crystal	space group	case	lab value	functional	remark	result
ordered Hf0.75Ti0.25Se2	-	2D form, uniaxial strain ε_yy = +1%, y in-plane and ⊥ shortest lattice vector	-	HSE	-	electron affinity 5.01 eV
KLiZrS3	Cmcm	-	-	GGA-PBE	-	volume 22.5 Å³ per atom
Li4Cl3Br	Cmmm	-2% uniaxial strain along [100]	-	HSE06@PBE	-	computed smallest direct gap 6.680 eV
monoclinic Ga3YN4	Cm	-	-	mBJ	-	computed smallest direct gap 2.751 eV
orthorhombic YNiGaAl2	Pnma	-	-	GGA-PBE	-	lattice constant a 8.110 Å; lattice constant b 4.045 Å; lattice constant c 10.68 Å
hexagonal CuIn2GeO6	P-6m2	-	-	r²SCAN	doubtful	density of states within about 0.2 eV of the Fermi level 0.098 states/eV per atom; spin polarisation near the Fermi level -38.24 %
orthorhombic ordered Cd0.5Zn0.5Sn2O5	Amm2	-	-	HSE06@PBE	-	computed band gap 2.34 eV
orthorhombic Dy2CrBC	Pnma	-	-	GGA-PBE	-	volume 16.9 Å³ per atom
tetragonal GeO2	I4_1/amd	-	GeO2 (P42/mnm): electronic permittivity 4.1 (in the basal plane)	GGA-PBEsol	-	lowest optical phonon at the zone centre (negative if imaginary) 191.5 cm⁻¹; mean electronic relative permittivity 4.037
tetragonal CeAsO4	I4_1/a	-	-	GGA-PBEsol	-	net moment 0.17 μB per atom
InGaN2	R3m	-	-	r²SCAN	-	hole mass (harmonic mean over directions) 0.189 m_e
cubic ordered Ba0.5Sr0.5RuO3	Fm-3m	-1% (111) biaxial strain	-	DFT-LDA	-	density of states within about 0.2 eV of the Fermi level 0.799 states/eV per atom; spin polarisation near the Fermi level 7.05 %; largest spin moment on one atom 0.649 μB